formula & space group & system & method & volume [Å³ per atom] & experiment \\
\hline
Zr$_2$P$_2$Te & Immm & - & r2SCAN meta-GGA & 25.4 & - \\
K3NaAu2As2 & Pm & - & DFT (PBEsol) & 27.3 & - \\
PbSnCdSe$_3$ & P2$_1$/m & - & SOGGA & 27.6 & - \\
WMo & Cmme & - & SCAN & 15.5 & - \\
Zr$_2$CoNi & Amm2 & -3% uniaxial strain along [001] & r2SCAN meta-GGA & 16.2 & - \\
MnPt$_4$CoNi$_3$ & Imm2 & +3% biaxial strain in the (001) plane & DFT (PBEsol) & 13.4 & - \\
K2CaCl4 & I4/mmm & - & HSE06 hybrid DFT & 32.7 & - \\
KClF$_6$ & R-3m & -0.8% biaxial strain in the (11-20) plane & HSE06 hybrid DFT & 15.6 & - \\
BaPt$_3$Cu$_2$ & P6/mmm & - & r2SCAN meta-GGA & 18.0 & - \\
CrGaSe3 & P21/m & spins alternating (010) planes & r2SCAN+rVV10 & 23.3 & CrGaSe3 (Pnma): volume = 23.41 Å³/atom (diffraction) \\
Ni$_3$Au$_2$CuSn$_2$ & Pm & - & DFT (PBEsol) & 14.7 & - \\
MgCd$_2$SSe$_2$ & P3m1 & - & BEEF-vdW & 22.2 & - \\
Mg$_2$TiO$_4$ & Imma & -0.8% biaxial strain in the (010) plane & rigid-ion Morse (force field) & 10.8 & - \\
Co$_2$Pb$_5$ & R-3m & - & WC & 23.8 & - \\
CdGa$_4$As$_4$Se & R3m & - & r2SCAN meta-GGA & 23.8 & - \\
RbKTe$_5$ & Cm & - & MACE-MPA-0 (machine-learned potential) & 40.3 & - \\